compound & space group & case & functional & remark & result & measured \\
\hline
B1 Cr1 O3 & No. 15 & - & PBE & - & V/N 8.8 A^3/atom & B1 Cr1 O3 (R-3c): volume = 8.59 Å³/atom (diffraction) \\
γ-MnS & - & - & r²SCAN & - & maximum local magnetic moment 4.14 μ_B; Js 0.00 T; magnetic energy difference ΔE = E_other − EFM (lowest-energy other order) -174 meV per magnetic atom & ordered moment = 5 μB (wurtzite, for Mn) \\
TiMn2Ge2 & I4/mmm & - & PBE & - & crystallographic density Dx 6.74 g cm⁻³; energy relative to competing phases 184 meV per atom; cohesive energy per atom 4.29 eV per atom; DOS(EF) 0.55 per eV per atom & - \\
full-Heusler Fe2CoGa & No. 225 & - & r²SCAN & - & crystallographic density Dx 8.27 g cm⁻³; energy relative to competing phases 130 meV per atom; cohesive energy per atom 4.28 eV per atom; DOS(EF) 0.64 per eV per atom & - \\
Ge4 Sb2 Sc1 V6 & No. 191 & - & r²SCAN & - & crystallographic density Dx 7.03 g cm⁻³; energy relative to competing phases 108 meV per atom; cohesive energy per atom 4.43 eV per atom; DOS(EF) 0.74 per eV per atom & - \\
Cd1 Lu2 O4 & No. 227 & - & HSE06 & - & theoretical minimum direct band gap 3.81 eV; crystallographic density Dx 8.47 g cm⁻³ & - \\
Co1 Na2 O7 P2 & No. 15 & - & r²SCAN & - & maximum local magnetic moment 2.61 μ_B; Js 0.00 T; magnetic energy difference ΔE = E_other − EFM (lowest-energy other order) -2 meV per magnetic atom & - \\
KBe4AsSe3 & Amm2 & - & HSE06 & - & theoretical band-gap energy 3.09 eV & - \\
B3 C1 Mn4 & No. 6 & - & PBE & - & crystallographic density Dx 6.71 g cm⁻³; energy relative to competing phases 119 meV per atom; cohesive energy per atom 5.55 eV per atom; DOS(EF) 0.38 per eV per atom & - \\
Fe3 Hf2 Sb2 & No. 160 & - & PBE & - & theoretical minimum direct band gap 0.76 eV & - \\
clinopyroxene-type LiVO3 & - & - & r2SCAN+U & - & V/N 11.6 A^3/atom & - \\
Ag1 O8 P2 Zn2 & No. 53 & - & r²SCAN & - & V/N 13.4 A^3/atom & - \\
Co2As2O7 & Cm & - & r2SCAN+U & - & magnetic moment 0.00 Bohr magnetons per atom & - \\
F5 Fe1 Sn1 & No. 2 & - & PBE & - & V/N 16.7 A^3/atom & - \\
Dy1 Ga1 Pt2 & No. 62 & - & PBE & - & crystallographic density Dx 13.96 g cm⁻³; energy relative to competing phases -4 meV per atom; DOS(EF) 0.51 per eV per atom & - \\
B2 TiOs & - & - & derived from r2SCAN and from the RPA on formation and cohesion (on PBE's orbitals) & - & RPA correction to the formation energy 0.09 eV per atom & - \\
Cl26 Mn12 Ni1 & No. 147 & - & r2SCAN+U & - & maximum local magnetic moment 4.50 μ_B; Js 0.76 T; magnetic energy difference ΔE = E_other − EFM (lowest-energy other order) -10 meV per magnetic atom & - \\
O1 Pt1 Sc3 & No. 221 & - & PBE & - & crystallographic density Dx 7.06 g cm⁻³; energy relative to competing phases 50 meV per atom; cohesive energy per atom 5.92 eV per atom; DOS(EF) 1.28 per eV per atom & - \\
Ni1 O4 W1 & No. 113 & - & r2SCAN+U & - & spin polarisation of the current along its most favourable direction 0.0 %; max. AM spin splitting 0.00 eV; average AM spin splitting 0.000 eV; stabilization energy of the best altermagnetic state over the best non-altermagnetic state -3.7 meV per magnetic atom & - \\
Ag3 Hf1 Na1 Te4 & No. 215 & - & HSE06 & - & theoretical minimum direct band gap 2.96 eV & - \\
Mg1 O6 Si2 Zn1 & No. 15 & - & r²SCAN & - & crystallographic density Dx 3.69 g cm⁻³; energy relative to competing phases 5 meV per atom; cohesive energy per atom 5.73 eV per atom & - \\
Ag2SbAsS4 & P1 & - & r2SCAN+rVV10 & - & ΔHf -0.20 eV per atom & - \\
CsMn4SbP2 & P4mm & - & r2SCAN+rVV10 & - & magnetic moment 0.00 Bohr magnetons per atom & - \\
Mn2Rh & Pnma & - & r²SCAN & - & crystallographic density Dx 8.41 g cm⁻³; energy relative to competing phases -27 meV per atom; cohesive energy per atom 4.35 eV per atom; DOS(EF) 0.39 per eV per atom & - \\
Cr1 F2 & No. 15 & - & r2SCAN+U & - & maximum local magnetic moment 3.07 μ_B; Js 0.00 T; magnetic energy difference ΔE = E_other − EFM (lowest-energy other order) -12 meV per magnetic atom & Cr1 F2 (P21/c): ordered moment = 3.96 μB (for Cr, 4.2 K) \\
Cl6 Cs2 Th1 & No. 164 & - & G0W0 from r2SCAN & - & theoretical difference between the direct and fundamental G0W0 band gaps without excitonic effects 0.00 eV & - \\
Ca1 Se1 & No. 216 & - & r²SCAN & - & crystallographic density Dx 2.80 g cm⁻³; cohesive energy per atom 4.32 eV per atom & Ca1 Se1 (Fm-3m): density = 3.82 g/cm³, cohesive energy = 776 kJ/mol (heats of formation) \\
Au1 Li1 S1 & No. 70 & - & PBE & - & magnetic moment 0.00 Bohr magnetons per atom & - \\
Co1 F6 Re1 & No. 148 & - & PBE & - & crystallographic density Dx 5.33 g cm⁻³; energy relative to competing phases -5 meV per atom; cohesive energy per atom 4.40 eV per atom & - \\
Eu1 H3 O3 & No. 31 & U: 5, valence: 3 & r2SCAN+U, with Eu³⁺ and U = 5 eV & - & energy position of the topmost occupied 4f state from r²SCAN+U -3.3 eV; bottom of the unoccupied 4f states (r2SCAN+U) 2.5 eV & - \\
B4 Er2 Ir5 & No. 69 & - & PBE & 4f levels left out & theoretical band-gap energy 0.00 eV & - \\
Rb1 S1 Tl1 & No. 11 & - & PBE & - & magnetic moment 0.00 Bohr magnetons per atom & - \\